Experimentally, CaSi (Cmcm) has a volume of 24.22 Å³/atom (diffraction). When CaSi in Fm-3m, no. 225 is calculated with MACE-MPA-0 (machine-learned potential), the mean atomic volume is 28.5 Å³ per atom. As measured, RuV (Pm-3m) has a volume of 13.50 Å³/atom (diffraction). When B2 RuV in Pm-3m, no. 221 is calculated with GGA-PBE, the mean atomic volume is 13.5 Å³ per atom. When BaSrCd4Si4 in Cm, no. 8 is calculated with GGA-PBEsol, the mean atomic volume is 22.6 Å³ per atom. Measurements on Si (Fd-3m) find a volume of 20.02 Å³/atom (298 K, diffraction). When Si is calculated with LDA, the mean atomic volume is 19.8 Å³ per atom. Measurements on unstrained VCoSi (Pnma) find a volume of 12.23 Å³/atom (293 K, diffraction). We ran CHGNet 0.3.0 (machine-learned potential) on VCoSi in Pnma, no. 62 (ε_biax = -2% in the (100) plane) and found that its mean atomic volume is 11.9 Å³ per atom. In experiments on unstrained BiTe (Fm-3m), the volume is 33.85 Å³/atom (diffraction). When BiTe in Fm-3m, no. 225 (ε_biax = +1.5% in the (110) plane) is calculated with GFN1-xTB (tight binding), the mean atomic volume is 30.8 Å³ per atom. When ordered CGe0.5Si0.5 in C2/m, no. 12 (at 6 gigapascals) is calculated with GGA-PBE, the mean atomic volume is 10.9 Å³ per atom. When Fe2CoPd2 in I4mm, no. 107 is calculated with r²SCAN, the mean atomic volume is 13.2 Å³ per atom. We ran SevenNet-0 (machine-learned potential) on TaSi2CGe2 in P3m1, no. 156 (at 3 gigapascals) and found that its mean atomic volume is 15.1 Å³ per atom. Experimentally, unstrained CsAuCl3 (I4/mmm) has a volume of 30.49 Å³/atom (diffraction). When mixed-valence perovskite CsAuCl3 (uniaxial strain ∥ [001]: +2.4%) is calculated with GGA-PBEsol, the mean atomic volume is 29.6 Å³ per atom. We ran r²SCAN on Sn3Si3C2Ge4 in Pmm2, no. 25 (ε_biax = -2% in the (100) plane) and found that its mean atomic volume is 19.6 Å³ per atom. We ran PET-OMat-S (machine-learned potential) on ordered Ge0.625Sn0.375 in P3m1, no. 156 (ε_biax = -3% in the (11-20) plane) and found that its mean atomic volume is 27.4 Å³ per atom. We ran GGA-PBEsol on YH2F in P4/mmm, no. 123 (at 1.5 gigapascals) and found that its mean atomic volume is 18.7 Å³ per atom. When ordered Sn0.2Ge0.4Si0.4 in R3m, no. 160 (at 1 gigapascals) is calculated with GGA-PBE, the mean atomic volume is 24.3 Å³ per atom. We ran CHGNet 0.3.0 (machine-learned potential) on Hf3Ni in P63/mmc, no. 194 (at 5 gigapascals) and found that its mean atomic volume is 18.2 Å³ per atom. When MgCaO2 in R-3m (+2% biaxial strain in the (11-20) plane) is calculated with GGA-PBEsol, the mean atomic volume is 11.8 Å³ per atom. When ordered Ge0.25Si0.75O2 in Pmmm, no. 47 is calculated with GGA-PBE, the mean atomic volume is 8.5 Å³ per atom. We ran SevenNet-l3i5 (machine-learned potential) on InAlO3 in Pm-3m, no. 221 and found that its mean atomic volume is 10.3 Å³ per atom. When Zr3CN in R3c, no. 161 is calculated with LDA, the mean atomic volume is 14.3 Å³ per atom. When RuSi in P63/mmc, no. 194 is calculated with GGA-PBEsol, the mean atomic volume is 14.1 Å³ per atom. When Cr5Te8 in C2/m, no. 12 (ε_biax = +1% in the (001) plane) is calculated with LDA, the mean atomic volume is 22.5 Å³ per atom. We ran r2SCAN+rVV10 on CaSrZrSnO6 in F-43m, no. 216 and found that its mean atomic volume is 13.5 Å³ per atom. When VTiCN in R3m, no. 160 (uniaxial strain ∥ [1-100]: -2%) is calculated with GGA-PBEsol, the mean atomic volume is 9.0 Å³ per atom. We ran PET-MAD-S 1.6 (machine-learned potential) on ordered ZnSe0.25Te0.75 in R3m, no. 160 (uniaxial strain ∥ [0001]: -0.75%) and found that its mean atomic volume is 27.0 Å³ per atom.